Simulation summary

Crystal & Symmetry & measured & Functional & Remark & Result \\
\hline
ordered Sr$_{3.5}$Ca$_{0.5}$IrO$_6$ & R32, #155 & - & r2SCAN meta-GGA & - & net spin moment 0.09 μ_B/atom \\
NbFeCo & Imma, #74 & - & r2SCAN meta-GGA & metallic, and in good metals electrons carry most of the heat & K/G 2.08; longitudinal elastic wave velocity (v$_l$) 5.91 km/s; shear wave velocity 3.20 km/s; Debye-averaged speed of sound 3.57 km/s; T$_D$ 447 K; glass limit of κ$_{lat}$ 1.2 W m-1 K-1 \\
CrV$_4$S$_8$ & P6$_3$/mmc, #194 & - & r2SCAN meta-GGA & - & modulus of elasticity in shear 61.9 GPa; modulus of elasticity in tension 141 GPa; transverse contraction ratio 0.14; crystallographic density D$_x$ 3.99 g cm⁻³; inverse volume compressibility 64.9 GPa; universal elastic anisotropy (A$_U$) 0.14 \\
La2ZnO4 & C2/m & - & r2SCAN meta-GGA & - & mean Bader effective charge Q$_B$ of La 2.12 e; mean Bader effective charge Q$_B$ of Zn 1.18 e; mean Bader effective charge Q$_B$ of O -1.36 e \\
Rb$_4$PoSe & P4/mmm, #123 & - & r²SCAN+rVV10 & - & calculated direct band gap 1.83 eV; calculated band gap with SOC 1.33 eV \\
Th3AmO8 & R-3m & - & r2SCAN meta-GGA & - & electron effective mass m* 17.00 m_e \\
CsSnIO$_6$ & P312, #149 & - & r²SCAN shifted to the HSE06 gap & - & direct-transition absorption onset at α = 1 × 10⁴ cm⁻¹ 4.88 eV; calculated optical absorption onset relative to E$_g$ 0.71 eV; direct-transition absorption onset at α = 10 × 10⁴ cm⁻¹ 5.28 eV; direct-transition absorption coefficient α(589 nm) 0.00 per μm; theoretical maximum power conversion efficiency of a 0.5 μm thick solar cell from direct absorption 0.0 % \\
CaMnF6 & Fm-3m & - & r²SCAN+U & - & hydrostatic pressure coefficient of the energy gap 36.9 meV/GPa; calculated change in band gap per unit volumetric strain -2.38 eV; calculated logarithmic volume derivative of the minimum direct bandgap -2.38 eV; volume dependence of the magnetic moment, ∂ln m/∂ln V 0.11; inverse volume compressibility 64.4 GPa \\
LiTl$_3$O$_2$ & C2/m, #12 & - & r²SCAN+rVV10 & - & electron effective mass m* 0.40 m_e \\
C20H14N6PdS4 & P-1 & - & r²SCAN+rVV10 & - & E(VB) − E(VB−1) 0.75 eV \\
PaH$_2$Te & Pmmn, #59 & - & r2SCAN meta-GGA & - & density of states at the Fermi level 0.088 per eV per atom \\
SrAlSn & P6$_3$/mmc, #194 & - & r2SCAN meta-GGA & - & volume 28.8 Å3/atom \\
chromium orthovanadate & P2$_1$, #4 & CrVO4 (Cmcm): optical gap = 2.62 eV (from a Tauc plot for direct transitions, at room temperature, by optical absorption, on a pressed polycrystalline pellet) & r²SCAN+U & - & calculated E$_g$ 0.84 eV \\
NbS2 & R-3m & - & r²SCAN+rVV10 & - & Nb-site V$_{zz}$ -6.86 ×10²¹ V/m²; η of the EFG at Nb 0.00; modulus of the niobium nuclear quadrupole coupling e²Qq/h 53.1 MHz; Nb NQR frequency ν$_{NQR}$ (highest line) 8.85 MHz; S-site V$_{zz}$ -1.57 ×10²¹ V/m²; η of the EFG at S 0.00 \\
Ca2AgGa3 & Fmmm & - & r2SCAN meta-GGA & - & mean Bader effective charge Q$_B$ of Ca 1.38 e; mean Bader effective charge Q$_B$ of Ag -0.86 e; mean Bader effective charge Q$_B$ of Ga -0.63 e \\
Ta$_6$SnSb & Pm$\bar{3}$, #200 & - & r2SCAN meta-GGA & - & CIELAB lightness L* 78; a* coordinate in CIELAB color space 1; b* coordinate in CIELAB colour space 1; C* value in CIELAB color space 2 \\